HSE06 run on CaLaRuNi intermetallic (Amm2, orthorhombic) finished: calculated band gap = 0.00 eV
PBEsol+U run on LaLuCu2O2Te2 (P4mm, tetragonal) finished: calculated band gap = 1.45 eV
HSE06@PBE run on rock-salt NaBr (Fm-3m, cubic), at 3 GPa finished: calculated band gap = 5.71 eV; vs lab value: NaBr (NaCl structure, Fm-3m) at ambient pressure: band gap 7.5 eV
r2SCAN run on CdZn3O4 (R3m), -1.6% biaxial strain in the (11-20) plane finished: calculated band gap = 0.53 eV; vs lab value: CdZn3O4 (alloy, P63mc): band gap 2.46 eV (film, near-band-edge luminescence)
B1WC run on Pb2SnSSe2 (Fmm2, orthorhombic) finished: calculated band gap = 0.49 eV
B1WC run on wurtzite MgTe, +3% biaxial strain in the (0001) plane finished: calculated band gap = 2.99 eV; vs lab value: unstrained MgTe (β, wurtzite, P63mc): band gap 3.49 eV (direct)
HSE06 run on zinc vanadium oxide ZnV2O6 (C2, monoclinic), -1.5% biaxial strain in the (100) plane finished: calculated band gap = 3.96 eV; vs lab value: unstrained ZnV2O6 (C2/m): band gap 2.09 eV (powder, diffuse reflectance)
N12-SX run on MgHfRhGa (F-43m) finished: calculated band gap = 0.00 eV
LDA run on MgCdZn2Se2S2 (C2, monoclinic), -2.25% biaxial strain in the (001) plane, other dimensions held finished: calculated band gap = 1.56 eV
HSE06 run on rubidium scandium chloride RbSc2Cl7 (Cmmm, orthorhombic), +3% biaxial strain in the (001) plane, other dimensions held finished: calculated band gap = 3.86 eV
DD-r2SCANH run on Cd2Zn2S3Se (R3m, rhombohedral) finished: calculated band gap = 2.67 eV
r2SCAN run on Ba2Zn4AlGaCd2 (Amm2, orthorhombic) finished: calculated band gap = 0.00 eV
HSE06 run on barium magnesium fluoride Ba2MgF6 (I4/mmm, tetragonal), +1.5% biaxial strain in the (001) plane, other dimensions held finished: calculated band gap = 9.03 eV
PBEsol+DMFT run on CoPtGe (F-43m) finished: calculated band gap = 0.00 eV
HSE06 run on GaB2P2Sb (P3m1, trigonal) finished: calculated band gap = 0.88 eV
r2SCAN run on RbNaMgO2 (C2/c), -1.5% biaxial strain in the (001) plane finished: calculated band gap = 3.51 eV